Calculated properties

## FeSiB (Cmcm)
DFT-r2SCAN results
largest atomic moment: 2.49 μB
magnetisation: 0.96 T
size of the spin polarisation at Fermi level: 28 %
lead of parallel spins over the best other order: 86 meV per magnetic atom

## Gd1 O4 V2 (I4_1/amd)
DFT-HSE06 results
remark: the magnetic order is undecided
largest atomic moment: 6.84 μB
magnetisation: 1.01 T

## Co1 Os3 (P-6m2)
DFT-r2SCAN results
largest atomic moment: 1.72 μB
magnetisation: 0.36 T
size of the spin polarisation at Fermi level: 13 %
lead of parallel spins over the best other order: 23.8 meV per magnetic atom

## NH4FePO4·H2O (Pc)
r²SCAN+U+rVV10 results
largest atomic moment: 3.43 μB
magnetisation: 0.00 T
lead of parallel spins over the best other order: -12 meV per magnetic atom

## Zr2Mn4P3 (P-62m)
DFT-r2SCAN results
largest atomic moment: 2.72 μB
magnetisation: 0.00 T
size of the spin polarisation at Fermi level: 0.00 %
lead of parallel spins over the best other order: -41 meV per magnetic atom

## epsilon-iron monosilicide
DFT-r2SCAN results
remark: the magnetic order is undecided
largest atomic moment: 1.50 μB
magnetisation: 0.00 T
size of the spin polarisation at Fermi level: 0.00 %
lead of parallel spins over the best other order: -2 meV per magnetic atom
lab value: FeSi (phase not stated): saturation moment per atom 0.1 μB (5 K, disordered alloy, per Fe atom, magnetisation measurements)

## double perovskite NaLa2OsO6
DFT-HSE06 results
largest atomic moment: 1.43 μB
magnetisation: 0.00 T
lead of parallel spins over the best other order: -6 meV per magnetic atom

## Dy3 Fe2 Si3 (Cmcm)
DFT-r2SCAN results
remark: 4f moments left out
largest atomic moment: 2.40 μB
magnetisation: 0.00 T
size of the spin polarisation at Fermi level: 0.00 %
lead of parallel spins over the best other order: -53 meV per magnetic atom

## Gd3BiO3 (C2/m)
DFT-r2SCAN results
largest atomic moment: 6.86 μB
magnetisation: 0.00 T
lead of parallel spins over the best other order: -9 meV per magnetic atom

## Al1 Co1 Dy4 (F-43m)
DFT-r2SCAN results
remark: 4f moments left out; the magnetic order is undecided
largest atomic moment: 0.23 μB
magnetisation: 0.01 T
size of the spin polarisation at Fermi level: 14 %
lead of parallel spins over the best other order: 1 meV per magnetic atom

## Ca1 Cu3 O12 Pt4 (Im-3)
DFT-r2SCAN results
largest atomic moment: 0.61 μB
magnetisation: 0.00 T
lead of parallel spins over the best other order: -8 meV per magnetic atom

## LiTiVO4 (Imma)
r²SCAN+U results
largest atomic moment: 1.49 μB
magnetisation: 0.00 T
lead of parallel spins over the best other order: -8 meV per magnetic atom

## Al1 Sc5 (P2_1/m)
DFT-r2SCAN results
largest atomic moment: 0.39 μB
magnetisation: 0.20 T
size of the spin polarisation at Fermi level: 6 %
lead of parallel spins over the best other order: 4 meV per magnetic atom

## Cu1 Er2 O14 Se2 Te2 (P-1)
r²SCAN+U results
remark: 4f moments left out
largest atomic moment: 0.73 μB
magnetisation: 0.00 T
lead of parallel spins over the best other order: -1 meV per magnetic atom

## Ba4FeTaO8 (Cmmm)
r²SCAN+U results
largest atomic moment: 4.00 μB
magnetisation: 0.00 T
lead of parallel spins over the best other order: -13 meV per magnetic atom

## orthorhombic YVO3
r²SCAN+rVV10 results
remark: the magnetic order is undecided
largest atomic moment: 1.50 μB
lab value: ordered moment 1.72 μB (low-temperature perovskite phase (below 75 K), single crystal, for V, neutron diffraction magnetic refinement)